rhombohedral Bi2Se3 [R-3m] was studied in SevenNet-l3i5+D3(BJ) (machine-learned potential), where its V/N equals 28.3 A^3/atom. Measurements on it find a volume of 28.38 Å³/atom (diffraction).

Within PET-OMat-S (machine-learned potential), InAlPSb [P3m1] is found to have a V/N of 28.2 A^3/atom.

Within PET-MAD-S 1.6 (machine-learned potential), PtZnSn2 [P-3m1] is found to have a V/N of 21.2 A^3/atom.

Within GGA-PBE, NaBiF4 [R-3m] is found to have a V/N of 15.7 A^3/atom.